Calculations on FeRuGa in P2₁/m with HSE06 yield a calculated band-gap energy of 0.0 eV.
With r²SCAN, we obtain for Zr₄ZnCdN in P1̄ a volumetric mass density of 7.088 g/cm³, a mean distance to the closest neighbouring atom of 2.363 Å, a lattice parameter along the a axis of 6.063 Å, a unit-cell edge length b of 6.708 Å, a cell parameter along the c axis of 6.983 Å and an average of the 6 shortest interatomic distances from the N site of 2.263 Å.
Calculations on C₁₃H₆Cl₂N₃O₂ in P2₁/c (-4.5% biaxial strain parallel to (001), zero out-of-plane strain) with HSE06+D3 yield a calculated min. direct gap of 1.273 eV.
Calculations on RbRhS₂ in R3̄m with PET-OMat-S (machine-learned potential) yield a lowest optical phonon frequency at Γ (imaginary shown as negative) of 75.31 cm⁻¹.
Calculations on Pb4Cd2TeSSe4 in C2 with r²SCAN yield a cell volume per atom of 28 Å³ per atom.
With r²SCAN, we obtain for Ga₂S₃ in I4₁md (-2% axial strain in the [001] direction) a cell volume per atom of 24 Å³ per atom. In experiments on unstrained Ga2S3 (Cc), the volume is 21.34 Å³/atom (294 K, diffraction).
Calculations on C₅Cl₃MnO₅Sn in P2₁/c (-2% equibiaxial strain in (001)) with r²SCAN+rVV10 yield a cell volume per atom of 18 Å³ per atom. Measurements on unstrained C5Cl3MnO5Sn (P21/c) find a volume of 20.69 Å³/atom (diffraction).
With PET-OMat-S (machine-learned potential), we obtain for Ca₃Ag₂In in P4/mmm a single-crystal elastic constant C44 of 22.85 GPa, a Poisson's ratio (Voigt–Reuss–Hill average) of 0.281, a polycrystalline longitudinal elastic wave velocity vl of 3.576 km s⁻¹, a polycrystalline shear wave velocity of 1.972 km s⁻¹ and a θD^el of 218.8 K.